DFT results

Formula	Space group	System	Theory	Remark	λ	experimental value
cubic Zr7TaN8	Fm-3m	-	linear response in PBEsol	-	0.81	-
orthorhombic CoNiSiP	Pmc21	spin-orbit: if heavy	linear response in r²SCAN	-	0.27	-
rock-salt ZrN	-	-	linear response in r²SCAN	-	0.84	electron–phonon coupling constant = 0.67
hexagonal LiPdGe	P63/mmc	spin-orbit: if heavy	linear response in r²SCAN	-	1.01	-
orthorhombic YTcRu	Cmcm	-	linear response in r²SCAN	-	0.59	-
Zr4Nb4Ni	Cmcm	-	linear response in PBEsol	relaxed again into space group Fmmm	1.17	-
cubic Ba3Bi4O12	Im-3	-	linear response in PBEsol	-	0.47	-
hexagonal Sc3O2S2	P-6m2	-	linear response in r²SCAN	-	0.31	-
cubic Zr8N7	Fm-3m	spin-orbit: if heavy	linear response in r²SCAN	-	0.72	-
Be8BC3	Pm-3m	spin-orbit: if heavy	linear response in r²SCAN	-	0.41	-
rhombohedral Co3NiSi4	R3	-	linear response in r²SCAN	-	0.28	-
cubic ReO3	Pm-3m	-	linear response in PBEsol	-	0.19	-
MgB2	Cmmm	-	linear response in r²SCAN	-	0.49	MgB2 (P6/mmm): electron–phonon coupling constant = 0.9 (by McMillan's formula, from measured Tc and average phonon energy, mu* = 0.1 assumed)
SrCu2Be	R-3m	-	linear response in r²SCAN	-	0.44	-
hexagonal Y3InN2	P63/mmc	spin-orbit: if heavy	linear response in r²SCAN	-	0.55	-
Sc4BC4	I4/mmm	spin-orbit: if heavy	linear response in r²SCAN	-	0.30	-
tetragonal LiPdH2	I41/amd	-	linear response in PBEsol	-	0.40	-
orthorhombic Zr3CdO	Cmcm	spin-orbit: if heavy	linear response in r²SCAN	-	0.42	-
rhombohedral Sc2N	R-3m	-	linear response in r²SCAN	-	0.38	-
TbYSe2	R-3m	-	linear response in PBEsol	-	0.73	-
rhombohedral Mo2Si2P5	R3m	spin-orbit: if heavy	linear response in r²SCAN	-	0.18	-
rhombohedral Zr3Mo3SiC5	R3m	-	linear response in r²SCAN	-	1.19	-
hexagonal Li2RuSi3	P63/mmc	-	linear response in PBEsol	-	1.07	-
trigonal Ti4SiN3	P-3m1	-	linear response in r²SCAN	-	0.58	-
AlB2-type NbB2	-	-	linear response in PBEsol	-	0.69	electron–phonon coupling constant = 0.36 (polycrystal, by McMillan's formula, McMillan formula from calorimetric Tc and Debye temperature)
tetragonal PdAu4Be5	P4/mmm	-	linear response in r²SCAN	-	0.69	-
tetragonal ZrNbN	P4/nmm	-	linear response in r²SCAN	-	0.51	-
rhombohedral Mo3C2	R-3c	-	linear response in r²SCAN	-	1.76	-
NbRuSi	P-62m	-	linear response in r²SCAN	-	1.38	-
tetragonal Er2Cu2In	P4/mbm	-	linear response in r²SCAN	-	0.56	-
monoclinic InZr2Te4	P2/m	-	linear response in r²SCAN	-	0.50	-
tetragonal HfTaNb2C2N2	I4/mmm	-	linear response in PBEsol	-	1.12	-